Simulation summary

- CdCs2Se2O6 (R-3m, no. 166), -1.5% (10-10) biaxial strain: PET-OMat-S (machine-learned potential) atomic volume 19 Å³/atom [expt.: unstrained CdCs2Se2O6 (R-3m): volume 18.52 Å³/atom (298 K, diffraction)]
- ZnPdMg2 (P4/mmm, no. 123), -0.5% uniaxial strain parallel to [001]: PET-OMat-S (machine-learned potential) atomic volume 17 Å³/atom
- monoclinic HfO2 (P21/c), +3% biaxial strain in the (100) plane, other dimensions held: HSE06@PBE calculated band gap 5.9 eV [expt.: unstrained HfO2 (monoclinic, P21/c): band gap 5.7 eV]
- Sn3Si5 (Pmm2, no. 25): PET-OMat-S (machine-learned potential) incompressibility 60 GPa
- Cd2SSe (P-6m2, no. 187), +2.4% (0001) biaxial strain: PBEsol+D3(BJ) lowest optical-branch frequency at the BZ center (negative for an imaginary mode) 63.32 cm-1
- AlScO3 (R3c, no. 161), P = 2.5 GPa: PET-MAD-S 1.6 (machine-learned potential) lowest optical-branch frequency at the BZ center (negative for an imaginary mode) 247.3 cm-1
- Sc2PbZrO6 (Pmn21): LDA calculated band gap 3.0 eV
- CuAgAl2Se4 (I-4), -1% biaxial strain in the (001) plane: PBEsol atomic volume 23 Å³/atom